Computed values

crystal; space group; method; result; experimental value
Sr3AsCl3; Pm-3m; r²SCAN; "density 3.27 g/cm³; energy above competing phases -45 meV/atom; cohesive energy 4.09 eV/atom"; -
In4Tl2AuAg2; I4/mmm; r²SCAN; energy of formation -0.08 eV/atom; -
Mg2CdAs2; P3m1; r²SCAN; energy of formation -0.56 eV/atom; -
ZrBrCl; P-3m1; r2SCAN+rVV10; "density 4.94 g/cm³; energy above competing phases 11 meV/atom; cohesive energy 4.69 eV/atom"; -
LaWN3; R3c; HSE; calculated band gap 1.99 eV; band gap = 1.2 eV (powder)
LaSeS; Immm; r²SCAN; energy of formation -2.08 eV/atom; -
SnLi2N2; P-3m1; r²SCAN; bulk modulus 127 GPa; -
GaYb; I4/mmm; r²SCAN; volume 22.2 Å³/atom; GaYb (P4/mmm): volume = 22.97 Å³/atom (diffraction)
Pd9Fe3Li8; R-3m; r²SCAN; volume 13.6 Å³/atom; -
Cs3SbS2F4; Pc; r2SCAN+rVV10; net moment 0.00 μB/atom; -
Zr3Be5Zn; P-6m2; r²SCAN; net moment 0.00 μB/atom; -
GaRhNbLi; F-43m; r²SCAN; "density 7.97 g/cm³; energy above competing phases -72 meV/atom; cohesive energy 4.65 eV/atom"; -